First-principles data

## titanium(II) oxide (TiO) [P-62m]
PBEsol results
average volume per atom: 10 A^3/atom
measured: TiO (Fm-3m): volume = 9.89 Å³/atom (diffraction)

## MgHfAgTl [F-43m]
PBE results
D(E_F): 0.350 states/eV per atom
Fermi-surface average of v_F: 5.253 10⁵ m/s
Voigt–Reuss–Hill shear modulus: 31.09 GPa
Young's modulus (Voigt–Reuss–Hill average): 82.45 GPa
c11: 107.3 GPa
c12: 64.83 GPa